Rh5B4 (P63/mmc): calculated and measured properties

### Volume
| source | value | notes |
|---|---|---|
| PET-OMAD-S (machine-learned potential) | 10.56 Å³/atom | calculated |
| PBE | 10.92 Å³/atom | calculated |
| r2SCAN | 10.76 Å³/atom | calculated |
| PBEsol | 10.61 Å³/atom | calculated |
| PET-MAD-S 1.6 (machine-learned potential) | 10.76 Å³/atom | calculated |
| PET-OMat-S (machine-learned potential) | 10.92 Å³/atom | calculated |
| MACE-MPA-0 (machine-learned potential) | 10.92 Å³/atom | calculated |
| experiment | 10.72 Å³/atom | diffraction |

### Lattice constant a
| source | value | notes |
|---|---|---|
| PBEsol | 3.314 Å | calculated |
| r2SCAN | 3.321 Å | calculated |
| experiment | 3.306 Å | diffraction |
| experiment | 3.306 Å | hexagonal |

### Lattice constant c
| source | value | notes |
|---|---|---|
| PBEsol | 20.09 Å | calculated |
| r2SCAN | 20.32 Å | calculated |
| experiment | 20.394 Å | diffraction |